formula, symmetry, system, theory, remark, result, measured
VC, Fm-3m, on the lattice of TaC, SCAN, -, electronic density of states near the Fermi level (within about 0.2 eV) 0.744 states/eV per atom; average electron speed at the Fermi level 3.732 10⁵ m/s; spin polarisation near the Fermi level 30.86 %; maximum atom-resolved spin moment 0.510 μB, -
Au2ZnSiSe4, #82, -, r2SCAN+D3(BJ), doubtful: it includes the strain energy of another functional's geometry, ΔE_f -0.28 eV/atom, -
MoSi, #198, -, PBE, -, a 4.878 Å; ρ_calc 7.096 g/cm³; average nearest-neighbor distance ⟨d_NN⟩ 2.443 Å; minimum first-shell coordination distance d_min of Si 2.443 Å; maximum first-shell bond length around silicon 3.011 Å, -
HfMoO4, #65, -, LAK, doubtful: it includes the strain energy of another functional's geometry, ΔE_f -3.01 eV/atom, -
ordered Ge0.5Si0.5O2, #173, +1.5% uniaxial strain along [0001], PET-OMAD-S (machine-learned potential), -, energy relative to the unstrained structure 1.954 meV atom⁻¹; uniaxial stress (tension positive) 2.576 GPa, -
CdHgSeTe, P3m1, -, Stillinger-Weber (force field), -, G_VRH 19.84 GPa; Hill-averaged Young's modulus 52.17 GPa; second-order elastic constant C11 74.70 GPa; second-order elastic constant C12 34.51 GPa; second-order elastic constant C13 31.24 GPa; second-order elastic constant C33 78.87 GPa, -
PtFe, #221, -, PBE, not the ground state, ΔE_f -0.05 eV/atom, PtFe (P4/mmm): formation enthalpy -46 kJ/mol (high-temperature direct synthesis calorimetry)
K2NiF4-type K2CoF4, -, -, PBEsol, -, volume 15.1 A^3/atom, -
ordered GaSe0.625S0.375, #156, "-4.5% biaxial strain in the (0001) plane, other dimensions held", r2SCAN+D3(BJ)-ATM, -, theoretical energy gap 1.67 eV, -
ZnSiN2, #156, "+2.4% biaxial strain in the (0001) plane, other dimensions held", PBE, -, "energy relative to the unstrained structure 14.87 meV atom⁻¹; average in-plane normal stress (+ tensile, − compressive) 8.919 GPa", -
HfZr2TiO8, #121, -, mBJ, -, conduction-band effective mass 3.71 mₑ, -
HfNi12Ga3, #123, -, LDA, doubtful, electronic density of states near the Fermi level (within about 0.4 eV) 0.761 states/eV per atom; spin polarisation near the Fermi level -11.74 %, -